1. Al2 Mg1 Se4 [I-42m, no. 121], +3% biaxial strain in the (001) plane: r2SCAN meta-GGA lowest zone-center optical phonon frequency (negative if imaginary) 96.97 cm⁻¹, ⟨ε_∞⟩ 4.949, static refractive index n(0) averaged over directions 2.225, birefringence n_∥ − n_⊥ relative to the optic axis -0.088
2. Ag2 Ca1 Sn1 [P4/mmm, no. 123]: r2SCAN+SOC DOS within ~0.2 eV of E_F 0.406 states/eV per atom
3. orthorhombic perovskite lanthanum scandium oxide, +2.4% uniaxial strain along [010], other dimensions held: DD-RSH-CAM theoretical electronic band gap 7.33 eV [experimental value: unstrained LaScO3 (Pnma): band gap 6.0 eV (onset of optical conductivity)]
4. PtAg2Cu3 [P2/m]: HSE06 hybrid DFT ΔH_f -0.03 eV/atom
5. At1 Cl3 [Cmc21, no. 36]: rev-vdW-DF2 theoretical lowest direct band-gap energy E_dir 1.142 eV
6. Al1 Ga2 In3 P6 [C222, no. 21]: mBEEF conduction-band effective mass 0.14 m_0
7. As1 Mg1 P7 Sr4 [Cm, no. 8]: r2SCAN meta-GGA average distance d_avg from Sr to the 6 nearest atoms 3.109 Å, average distance d_avg from Mg to the 6 nearest atoms 2.918 Å
8. Sr2CaMoO6 [C2/m]: optB86b-vdW conduction-band effective mass 0.98 m_0
9. Ta2AlCo5 [C222], -1.2% uniaxial strain along [100]: r2SCAN meta-GGA (remark: without LO-TO splitting) highest Γ-point phonon frequency 383 cm⁻¹
10. CaAlSb [I4/mmm], on the lattice of CaMgSb: LAK DOS within ~0.2 eV of E_F 0.488 states/eV per atom
11. Ar [Pm-3n]: r2SCAN+D3(BJ) (remark: without LO-TO splitting) highest Γ-point phonon frequency 106 cm⁻¹
12. ordered ZnS0.5Se0.5 [P-4m2, no. 115], at 3 GPa: DFT (PBEsol) cell volume per atom 20.0 Å³ per atom